BaCu2O3 (I41/amd) was studied in r²SCAN (remark: not an altermagnet), where its degree of spin polarisation of a current flowing in the best direction equals 0.00 %, its largest altermagnetic band splitting equals 0.00 eV and its average altermagnetic spin splitting equals 0.000 eV.

In₂WO₇ (indium tungsten oxide) (I4/m) was studied in r2SCAN+rVV10, where its calculated density equals 6.31 g/cm^3, its energy above the convex hull of competing phases equals 131 meV/atom and its cohesive energy per atom equals 5.14 eV/atom.

Within r²SCAN, CuTi₂S₄ (copper titanium sulfide) (Pm) is found to have a ΔEf of -1.3 eV/atom.

Within r²SCAN, Li3Te2 (C2) is found to have a cell volume per atom of 25 Å3/atom.

Within r2SCAN+rVV10, O5 Si2 Sn1 (P1̄) is found to have a calculated density of 3.79 g/cm^3, an energy above the convex hull of competing phases of 24 meV/atom and a cohesive energy per atom of 6.05 eV/atom.

Ir1 Li1 Nd1 O6 Pb1 (P2₁) was studied in r2SCANh (remark: 4f levels left out), where its calculated smallest direct gap equals 1.38 eV.

Within r2SCAN+U+rVV10, molybdenum tetrafluoride (MoF₄) (Fdd2) is found to have a G of 15 GPa and an E-modulus of 39 GPa.

As measured, Sr2FeWO6 (P21/c) has an ordered moment of 3.86 μB (for Fe, 10 K, neutron powder diffraction). monoclinic strontium iron tungstate was studied in r2SCAN+U, where its maximum on-site magnetic moment equals 3.45 μ_B, its volume magnetization μ0M equals 0.00 T and its E(lowest non-FM order) − E(FM) equals -8 meV per magnetic atom.

Within PBEsol, the Ir-Mo-Ga compound Ir₂MoGa (I4/mmm) (remark: the magnetic order is undecided) is found to have a maximum on-site magnetic moment of 0.42 μ_B, a volume magnetization μ0M of 0.13 T, an absolute value of the spin polarization at EF of 15 % and an E(lowest non-FM order) − E(FM) of 1 meV per magnetic atom.

Within r²SCAN, the Ti-Mn-In compound Ti₂MnIn (P4/mmm) is found to have a cell volume per atom of 16 Å3/atom.

Cu₄TaO₄ (copper tantalum oxide) (P1) was studied in r²SCAN, where its cell volume per atom equals 12 Å3/atom.

Au2Si3Bi (P-1) was studied in r²SCAN, where its ΔEf equals 0.1 eV/atom.

molybdenum trisulphide (MoS₃) (P1) was studied in r2SCAN+rVV10, where its calculated energy gap equals 1.3 eV.

Ni₃TlPbS₂ (nickel thallium lead sulfide) (R3̄m) was studied in r²SCAN (remark: the magnetic order is undecided), where its maximum on-site magnetic moment equals 0.22 μ_B, its volume magnetization μ0M equals 0.07 T, its absolute value of the spin polarization at EF equals 6 % and its E(lowest non-FM order) − E(FM) equals 3 meV per magnetic atom.

Within r2SCAN+rVV10, a (021)-oriented surface of Sr₂MgP₂ (strontium magnesium phosphide) (Cmc2₁) (remark: may be polar) is found to have a specific surface energy of 1.0 J/m2.

La2 N2 S2 Si1 (P2₁/c) was studied in r2SCAN+rVV10, where its magnetic moment per atom equals 0.0 μ_B/atom.